| Compound | Space group | Method | Volume per atom [Å³ per atom] | lab value |
|---|---|---|---|---|
| diantimony tritelluride (Sb₂Te₃) | R-3m | r2SCAN+D3(BJ) | 32.5 | volume 31.24 Å³/atom (diffraction) |
| zirconium(IV) selenide (ZrSe₂) | Pca2₁ | GFN1-xTB (tight binding) | 22.9 | - |